Computed values

PBE run on InCuCs2I6 (space group Fm-3m) finished: enthalpy of formation = -0.94 eV per atom
PBE run on Ti3Sr2BaO9 (space group P-3m1), -2% isotropic strain within the (0001) plane finished: average electron effective mass = 0.56 mₑ
LDA run on ZnHg2Te3 (space group Imm2), +1.5% isotropic strain within the (010) plane finished: softest optical mode frequency at q = 0 (negative if unstable) = 25.19 cm-1
PBE run on ordered Sc0.75Ga0.25N (space group R-3m) finished: Debye temperature ΘD from the average sound velocity = 715.2 K
PBE+D3 run on Zn2CdO3 (space group Cm), ε_[100] = +2.25%, uniaxial finished: E(ε) − E(0) = 1.741 meV/atom, σ_uniaxial (tensile > 0) = 1.820 GPa
PBEsol run on HfAl2BaO6 (space group R32), at 6 GPa finished: average electron effective mass = 0.53 mₑ
r2SCAN run on AgYSTe (space group Pmm2), +2% isotropic strain within the (001) plane (remark: doubtful) finished: average electron effective mass = 0.41 mₑ
rSCAN run on Bi2MnTe4, two-dimensional (2D) nanosheet, +6% in-plane biaxial strain finished: ionization energy = 5.34 eV
PBEsol run on ZnMg2CdTe4 (space group P-42m), ε_[100] = +2%, uniaxial finished: average volume per atom = 32.3 Å3/atom
LDA run on L10 FeNi (space group P4/mmm) finished: average volume per atom = 10.3 Å3/atom [experiment: volume = 11.49 Å³/atom (diffraction)]
SevenNet-0 (machine-learned potential) run on WMoN2 (space group P3m1), +2% biaxial strain in the (0001) plane finished: average volume per atom = 10.6 Å3/atom
rev-vdW-DF2 run on Mo3WSe2Te6 (space group P3m1), ε_[1-100] = +3%, uniaxial finished: theoretical Eg^dir = 0.616 eV
MACE-MPA-0 (machine-learned potential) run on CdMn4O8 (space group C2/m) finished: softest optical mode frequency at q = 0 (negative if unstable) = 69.76 cm-1
PBE run on Sn2CaBaO6 (space group P4/mmm) finished: second-order elastic constant C33 = 267.6 GPa, second-order elastic constant C44 = 70.02 GPa, Poisson's ratio from the Hill-averaged bulk and shear moduli = 0.257, longitudinal sound speed in the polycrystalline material = 6.410 km/s, transverse wave speed cT in a polycrystalline solid = 3.664 km/s, Debye temperature ΘD from the average sound velocity = 502.3 K
PBE run on In2SbBi (space group P21/m), +2.4% isotropic strain within the (001) plane finished: theoretical energy gap = 0.00 eV
HSE06 run on ordered In0.5Al0.5N (space group P3m1) finished: theoretical Eg^dir = 2.096 eV [experiment: In0.5Al0.5N (alloy, wurtzite, P63mc): optical gap = 2.56 eV (film, sputtered on sapphire, degenerate n-type 10^20-10^21 cm-3, Burstein-Moss shifted)]